[r2SCAN meta-GGA] Ca-Rh compound Ca2Rh (space group I4/mcm, #140): formation energy = -0.33 eV/atom
[r2SCAN meta-GGA] GaAl3SbAs3 (space group R3m, #160), -2.4% uniaxial deformation along [1-100]: volume = 24.0 Å³/atom
[M06-HF] GaSiCN (space group P3m1), on the lattice of AlSiCN: calculated smallest direct gap = 10.61 eV
[r2SCAN meta-GGA] BaLiCu2 (space group R3m): resistivity times mean free path, ρλ (in the basal plane) = 14.55 10⁻¹⁶ Ω m², resistivity times mean free path, ρλ (along c) = 33.83 10⁻¹⁶ Ω m²
[r2SCAN meta-GGA] silicon(IV) selenide (space group I-42d, #122), under 1.5 GPa pressure (remark: without LO-TO splitting): highest zone-center phonon frequency = 456 cm-1; vs experiment: SiSe2 (bulk chain structure of edge-sharing tetrahedra, Ibam) at ambient pressure: highest zone-centre phonon 515 cm⁻¹ (Raman)
[HSE03] MnP-type palladium monosilicide (space group Pnma, #62), biaxial ε∥ = -3.6%, (100) plane: lowest optical phonon at the zone centre (negative if imaginary) = 96.81 cm⁻¹
[DFT (PBEsol)] Sc-Co compound Sc4Co (space group I4/m, #87), biaxial ε∥ = +1%, (100) plane: lowest optical phonon at the zone centre (negative if imaginary) = 82.93 cm⁻¹
[r2SCAN meta-GGA] CrB-type VB (space group Cmcm): electron-phonon coupling constant λ = 0.200, electrons' mean free path at 300 K = 14.55 nm